First-principles data

Within HSE06, Na_Si in zircon (ZrSiO₄) (site fraction 1/6) is found to have a theoretical maximum gap around the Fermi energy of 2.567 eV, a theoretical E_LUMO − E_HOMO of 0.000 eV, a total spin moment ms of the cell of 3 μ_B and a maximum spin magnetic moment on a single atom of 0.828 μ_B. Measurements on undoped ZrSiO4 (I41/amd) find a band gap of 7.1 eV (estimate from synchrotron-excited luminescence spectra).

Br_S (site 2 of 4) in ZnCu₂SiS₄ in Pc (site fraction 1/16) was studied in HSE06, where its theoretical maximum gap around the Fermi energy equals 1.196 eV, its theoretical E_LUMO − E_HOMO equals 1.196 eV, its total spin moment ms of the cell equals 1 μ_B and its maximum spin magnetic moment on a single atom equals 0.273 μ_B. In the lab, undoped ZnCu2SiS4 (β) shows a band gap of 3.2 eV (approximate value).